Simulation summary

CsRbBi2O5 (cesium rubidium bismuth oxide) (P1) | DFT (PBEsol) | Rb–neighbour distance averaged over the 4 closest atoms 2.880 Å
PdCuF6 (palladium copper fluoride) (R-3) | BEEF-vdW | D(E) averaged from about 0.4 eV below to about 0.4 eV above E_F 0.329 states/eV per atom | spin polarization near E_F -93.86 % | highest spin magnetic moment among all atomic sites 0.745 Bohr magnetons
Ti5Co2 intermetallic (P-1), Sc-on-Ti substitution (ScTi) (12-fold site), site fraction 1/20 | hybrid DFT (HSE06) (remark: doubtful: the cell isn't fully relaxed) | ΔE_sub 0.7 eV
ZrPt7Ge2 (zirconium platinum germanide) (I4/mmm), (100) slab, 8.0 Å slab | hybrid DFT (HSE06) | work function 4.8 eV
YbCoIn5 intermetallic (P4/mmm), neutral In vacancy (VIn) (11-fold site), supercell size: 28 atoms | TM (remark: doubtful) | D(E) averaged from about 0.4 eV below to about 0.4 eV above E_F 0.539 states/eV per atom
Cu2ZnSiS2Te2 (Fmm2) | PET-MAD-S 1.6 (machine-learned potential) | V/N 22 Å³/atom
LiZnPO4 (I-4), Ge substituting for P, 1 in 5 | DFT (LDA) (remark: doubtful: it includes the strain energy of another functional's geometry) | ΔE_sub 5.5 eV
IrRh2Pt (P4/mmm) | DFT (LDA) | D(E) averaged from about 0.2 eV below to about 0.2 eV above E_F 1.090 states/eV per atom | average band velocity magnitude at E_F 4.679 10⁵ m/s
alpha-TeO2 (P41212), Co-on-Te substitution (CoTe), site fraction 1/8 | hybrid DFT (HSE06) | calculated highest occupied to lowest unoccupied eigenvalue gap 1.205 eV | total spin magnetic moment of the cell 3 Bohr magnetons | highest spin magnetic moment among all atomic sites 2.355 Bohr magnetons
Zr3Ti2Al3 intermetallic (C2) | MACE-MPA-0 (machine-learned potential) | shear modulus (VRH average) 48.23 GPa | polycrystalline Young's modulus (Hill) 126.4 GPa | maximum zone-centre phonon frequency ω_max of the modelled cell 272.4 cm-1 | enthalpy of mixing ΔH_mix from the Fmmm end members Ti5Al3 and Zr5Al3 3.892 meV atom⁻¹ | Poisson's ratio (Voigt–Reuss–Hill average) 0.311 | speed of sound (longitudinal, polycrystalline) 5.954 km s⁻¹
Mg2GeO4 (Imma) | AK13 | mean high-frequency relative permittivity 2.903 | long-wavelength refractive index n_∞ averaged over polarisation directions 1.704; vs measured: Mg2GeO4 (Fd-3m): refractive index 1.769 (powder, at 589 nm, grain immersion in white light)
Ca3Pd4Bi2 intermetallic (C2/m), neutral Pd vacancy (VPd) (9-fold site), supercell size: 36 atoms | DFT (r2SCAN) | D(E) averaged from about 0.4 eV below to about 0.4 eV above E_F 0.306 states/eV per atom
Ni2AgAl3 intermetallic (P3m1) | EAM (force field) (remark: doubtful: it relaxed to a cell whose proportions differ from the given one's by over 8%) | bulk modulus B_0 104 GPa
Mg3Cd3SSe5 (Cm) | DFT (PBEsol) | speed of sound (longitudinal, polycrystalline) 4.042 km s⁻¹ | isotropic aggregate V_S 1.855 km s⁻¹ | elastic-constant Debye temperature T_D 208.6 K
Cu2Al3 intermetallic (P-3m1), Sc-on-Cu substitution (ScCu), site fraction 1/18 | DFT (PBEsol) | ΔE_sub 1.8 eV
CaAl2Si2-type BaMg2As2 (P-3m1) | HSE12s+SOC | calculated minimum direct band gap 2.102 eV
Mo3RuIrPt intermetallic (Amm2), neutral Ru-on-Pt antisite defect (RuPt) (site 1 of 2), supercell size: 36 atoms | N12 | D(E) averaged from about 0.4 eV below to about 0.4 eV above E_F 0.853 states/eV per atom
LaYO3 (lanthanum yttrium oxide) (P6/mmm), N-on-O substitution (NO), site fraction 1/18 | DFT (PBEsol) | total spin magnetic moment of the cell 1 Bohr magnetons | highest spin magnetic moment among all atomic sites 0.694 Bohr magnetons
Ru3Rh2CoAl6 (Immm), (001) surface, 18.8 Å film | DFT (PBEsol) | work function 4.8 eV
Ca2Rh4InSb3 (calcium rhodium indium antimonide) (C222), Pb-on-Sb substitution (PbSb) (4-fold site), site fraction 1/9 | DFT (PBEsol) | ΔE_sub 1.0 eV
tetragonal In2S3 | DD-RSH-CAM | calculated widest band gap in the vicinity of the Fermi level 2.051 eV | calculated highest occupied to lowest unoccupied eigenvalue gap 2.051 eV; vs measured: band gap 2.0 eV (β, direct)
Ta2Ni3Al intermetallic (P63/mmc) | DFT (r2SCAN) | D(E) averaged from about 0.4 eV below to about 0.4 eV above E_F 1.122 states/eV per atom
Hf3Pd2In3 intermetallic (P-62m), (10-10) slab, 19.3 Å slab | DFT (r2SCAN) | work function 4.2 eV
antifluorite Li2S (Fm-3m), (110) surface, 8.0 Å film | WC (remark: doubtful: it includes the strain energy of another functional's geometry) | surface energy per unit area 0.6 J/m²